Computed values

Sr2Ca2FePtO8 (Amm2) / r2SCAN-L / net magnetization: 0.29 μB per atom
β-ZnP2 (P2_1/c), Hg_Zn defect (site 2 of 2), 1 out of 16 / OFR2 / calculated maximum gap around the Fermi energy: 0.827 eV / calculated gap between the highest occupied and lowest unoccupied levels: 0.827 eV [lab value: undoped ZnP2 (beta, monoclinic, P21/c): band gap 1.6 eV (exciton optical spectroscopy)]
Mg2Cd2S3Te(11-20) surface (R3m), film 10.5 angstroms in thickness / HSE12 / calculated bandgap energy: 2.66 eV
AuRhGeSe4 (Imma) / MACE-MPA-0 (machine-learned potential) / bulk modulus K: 72 GPa